Computed values

According to revTPSS, α-AlAsO<sub>4</sub> has a theoretical band-gap energy of 4.00 eV.
At the r2SCAN level, Ca2TiSnO6 in R3m shows a theoretical band-gap energy of 3.41 eV.
At the HSE06 level, Cd5HgS3Te3 in P3m1 shows a theoretical band-gap energy of 0.44 eV.
According to HSE06@PBE, HfZrSiGeO8 in I-4m2 has a theoretical band-gap energy of 7.06 eV.
Experimentally, unstrained GaAs0.25Sb0.75 (alloy, F-43m) has a band gap of 0.68 eV (polycrystal, 300 K, optical). According to PBEsol, Ga4Sb3As in P-43m (+2% uniaxial strain along [001]) has a theoretical band-gap energy of 0.00 eV.
Experimentally, ClKO4 (Pnma) at ambient pressure has a band gap of 6.0 eV (approximate value). At the r2SCAN level, ClKO<sub>4</sub> in F-43m, cubic (pressure: 4.5 GPa) shows a theoretical band-gap energy of 6.27 eV.
Experimentally, O4Sr2Ti (I4/mmm) has a band gap of 3.5 eV (powder, UV-Vis against BaSO4). At the GW (G0W0@PBE) level, Ruddlesden-Popper O<sub>4</sub>Sr<sub>2</sub>Ti shows a theoretical band-gap energy of 3.83 eV.
Measurements on unstrained Gd2O3 (Ia-3) find a band gap of 5.5 eV. At the PBE level, hexagonal Gd<sub>2</sub>O<sub>3</sub> (+1.6% [0001] uniaxial strain) shows a theoretical band-gap energy of 2.92 eV.